DFT results

Crystal, Symmetry, Case, Functional, Remark, Result, experimental value
CoRu7Mo2, "P3m1, no. 156", -, DFT (PBEsol), -, N(E) within ~0.2 eV of E_F 0.935 states/eV per atom; spin polarisation of the electronic states near the Fermi level -2.39 %; largest atomic spin magnetic moment 0.508 μB, -
Y2Mg3O6, "R3m, no. 160", -, HSE06 hybrid DFT, -, calculated minimum direct energy gap 3.840 eV, -
MgCuAgSiS4, "I-4, no. 82", -, PET-OMAD-S+D3(BJ) (machine-learned potential), -, E_f -0.76 eV per atom, -
RbTlSc2Se4, P-6m2, -, SevenNet-0 (machine-learned potential), -, softest optical mode frequency at q = 0 (negative if unstable) 32.17 cm⁻¹, -
CoLuF5, "C2/c, no. 15", -, PBEsol+DMFT, -, largest persistent d-electron local moment in the paramagnet 2.927 μB; largest instantaneous d-shell magnetic moment 2.940 μB, -
V4Si2CN, "P-3m1, no. 164", -, MACE-MPA-0 (machine-learned potential), -, V/N 11.1 A^3/atom, -
Co2Rh, "Fd-3m, no. 227", -, DFT (PBEsol), without LO-TO splitting, highest phonon wavenumber at q = 0 (without LO–TO splitting) 415 cm⁻¹, -
YSe2, P42/mnm, -, BLYP, -, N(E) within ~0.2 eV of E_F 1.264 states/eV per atom, -
ReSTe, "F-43m, no. 216", -, DFT (PBEsol), -, bulk modulus 81 GPa, -
Be2Cd3STe4, "Cm, no. 8", +4.5% shear strain between [010] and [100], HSE06 hybrid DFT, -, calculated minimum direct energy gap 1.968 eV; harmonic average of the effective mass of holes over crystal directions 0.320 m_0; strain energy 3.013 meV per atom; shearing stress 0.779 GPa, -
Ti2Sc2O7, "Fd-3m, no. 227", -, r2SCAN meta-GGA, -, E_f -3.53 eV per atom, -
Al2Ga3N3As2, "Cm, no. 8", -, r2SCAN meta-GGA, -, V/N 14.9 A^3/atom, -
ZnCd4SeTe4, "R3m, no. 160", -, DFT (PBEsol), -, V/N 31.7 A^3/atom, -
Zr3Ni2Si3Ge, Cm, -, HSE06 hybrid DFT, -, calculated band gap 0.00 eV, -
Pb2Zn2As3P, "C2, no. 5", -, N12, -, N(E) within ~0.2 eV of E_F 0.035 states/eV per atom, -
Zn2NiCoSc2, "Pmma, no. 51", -, WC, -, N(E) within ~0.4 eV of E_F 0.857 states/eV per atom, -
BiPrSe3, "Cmcm, no. 63", on the lattice of PrLuSe3, DFT (PBEsol), -, net spin moment 0.40 μB per atom, -
IrMnO4, "P2/m, no. 10", -2% biaxial strain in the (100) plane, r²SCAN+rVV10, doubtful, N(E) within ~0.2 eV of E_F 0.369 states/eV per atom; spin polarisation of the electronic states near the Fermi level 82.05 %; largest atomic spin magnetic moment 2.754 μB; strain energy 9.956 meV per atom; avg. in-plane stress (+ = tension) -6.328 GPa, -
Zn3Ga2RuSc3, "P-62m, no. 189", -, DFT (PBEsol), -, E_f -0.43 eV per atom, -
NiCo8Ag2, "C2/m, no. 12", -, HSE06 hybrid DFT, doubtful: it includes the strain energy of another functional's geometry, E_f 0.06 eV per atom, -
CBr4, "C2/c, no. 15", -, r²SCAN+rVV10+SOC, -, calculated band gap 2.86 eV, -
Au2V, "P6/mmm, no. 191", -, r2SCAN meta-GGA, not the ground state; doubtful, E_f 0.11 eV per atom, -
Ni5Co3, "P4/mmm, no. 123", -, PET-OMat-S (machine-learned potential), -, G_Hill 97.68 GPa; E_Hill 250.9 GPa; C11 365.6 GPa; C12 72.78 GPa; C13 148.9 GPa; C33 274.9 GPa, -
NiPt2Ta, "I4/mmm, no. 139", -, HSE06 hybrid DFT, without LO-TO splitting, highest phonon wavenumber at q = 0 (without LO–TO splitting) 206 cm⁻¹, -
MgGeAl2In2S8, "Cm, no. 8", -, r2SCAN meta-GGA, -, calculated band gap 0.23 eV, -
FeCl2, "P21, no. 4", -, HISS, not the ground state, net spin moment 0.00 μB per atom, "FeCl2 (R-3m): saturation moment per atom = 1.467 μB (single crystal, in a saturating field, 4.2 K, saturation magnetisation above the metamagnetic transition)"
C5H3BrN2Te2, P1, at 4 GPa, HSE06+D3, -, density ρ 3.930 g/cc; mean nearest-neighbour distance 1.376 Å; average distance from the Te site to its first coordination shell 2.063 Å, -
AlW4Mo5, "P4/mmm, no. 123", -, HSE06 hybrid DFT, -, calculated band gap 0.00 eV, -
Hf4Si2CN, "P-3m1, no. 164", -, HSE12s, -, C33 340.3 GPa; C44 151.8 GPa; ν_H 0.240; polycrystalline longitudinal sound velocity 5.566 km s⁻¹; polycrystalline shear wave velocity 3.256 km s⁻¹; Debye temperature Θ_D from the average sound velocity 435.0 K, -
CsLiZnTe2, I-4m2, -, r2SCAN meta-GGA, -, Debye temperature Θ_D from the average sound velocity 181.6 K, -
C10H12P2O4, "P-1, no. 2", -, rVV10, -, harmonic average of the effective mass of holes over crystal directions 2.200 m_0, -
Cu2YSb, "P63/mmc, no. 194", -, DFT (PBEsol), -, V/N 18.2 A^3/atom, -